{"compound": "orthorhombic PbLaO2Br", "space_group": "Cmcm", "method": "HSE", "V/N [Å3/atom]": 21.7}
{"compound": "cubic CuAt", "space_group": "F-43m", "method": "r²SCAN+rVV10", "V/N [Å3/atom]": 29.7}
{"compound": "triclinic Mn3NbO6", "space_group": "P1", "method": "r²SCAN+rVV10", "V/N [Å3/atom]": 11.0}
{"compound": "hexagonal Hf4ZrS3", "space_group": "P-6m2", "method": "r²SCAN", "V/N [Å3/atom]": 19.0}
{"compound": "monoclinic YBr3(ClO2)2", "space_group": "C2/m", "method": "r²SCAN+rVV10", "V/N [Å3/atom]": 23.8}
{"compound": "tetragonal CuCl", "space_group": "I4/m", "measured": "CuCl (P63mc): volume 21.25 Å³/atom (diffraction)", "method": "r²SCAN+rVV10", "V/N [Å3/atom]": 22.0}
{"compound": "orthorhombic SrBr2", "space_group": "Pnma", "measured": "volume 37.65 Å³/atom (diffraction)", "method": "r²SCAN+rVV10", "V/N [Å3/atom]": 34.1}
{"compound": "YAg2ScF12", "space_group": "P-1", "method": "r²SCAN", "V/N [Å3/atom]": 14.3}